| crystal | space group | case | observed | functional | remark | calculated bandgap [eV] |
|---|---|---|---|---|---|---|
| Ga₂Mg₂S₅ | P3̄m1 | two-dimensional (2D) nanosheet, 2L | - | LDA | - | 1.28 |
| C₂Ta₂Ti(110) surface | C2/c | 17.7 Å thick | - | HSE06 | - | 0.00 |
| SiC (silicon carbide) | R3m | two-dimensional (2D) nanosheet, 3L | bulk SiC (4H, P63mc): band gap = 3.26 eV (indirect) | HISS | - | 2.75 |
| Hf₂N₂Ti | C2/m | - | - | BEEF-vdW | - | 0.00 |
| GeI₃In(110) surface | Cmcm | 16.5 Å thick | - | HSE06 | doubtful: the cells may differ in a second way, such as a distortion that only some of them made, so their differences needn't come from the stated change | 2.48 |
| CdCuY | P6̄2m | - | - | PBEsol | - | 0.00 |
| CrSi₂ (chromium disilicide) | Fddd | - | CrSi2 (P6222): band gap = 0.3 eV (approximate value) | LAK | - | 0.22 |
| Al₂Fe₅ | R3̄m | - | - | HSE06 | - | 0.00 |
| CoPSe (cobalt phosphoselenide) | P2₁/c | (100) face, 5.5 Å thick | - | BEEF-vdW | - | 0.00 |
| AgSc₄Zn(101) surface | P4/mmm | 9.4 Å thick | - | v2-sregTM | - | 0.00 |
| AlIrLa | - | thin (010)-oriented layer, around 8 Å in thickness, indices relative to the ordered structure's axes | - | MS0 | - | 0.00 |
| AlGaS₃ | Pnma | - | - | LDA | - | 2.55 |
| Ag₂SnTe₃ | Cmc2₁ | - | Ag2SnTe3 (phase not stated): band gap = 0.08 eV (electrical) | r2SCAN | - | 0.24 |
| AlTi₂(101̄0) surface | P6₃/mmc | 15.6 Å thick | - | HSE12s | - | 0.00 |
| GaPdRhZn | - | thin (110)-oriented layer, about 8 Å thick, with tin in place of the outermost gallium | - | HSE06 | - | 0.00 |
| HgMgSeTe₃Zn₂ | Pm | - | - | GW (G₀W₀@r²SCAN) | - | 1.72 |
| Ba₈Pd₂Pt₃ | C2/m | - | - | HSE06 | - | 0.00 |
| HfZrSn2S8 | I-4m2 | (100) surface, 4.2 Å film | - | LDA | - | 1.37 |
| AlMoTaTi | P4mm | - | - | HSE06 | - | 0.00 |
| Mo₅Nb₄Ta | P4/mmm | - | - | HISS | - | 0.00 |
| CoIrSiTi(110) surface | F4̄3m | 8.3 Å thick | - | HSE12s | not the ground state; doubtful | 0.00 |
| IrAlO4 | P21/c | - | - | LDA | - | 0.00 |
| CaNi₂(101̄0) surface | P6₃/mmc | 13.0 Å thick | bulk CaNi2 (Fd-3m): band gap = 0 eV (a metal, no gap) | HSE06 | - | 0.00 |
| Ga₃Ge₂PtSr₃ | P6̄2m | - | - | PBEsol | - | 0.00 |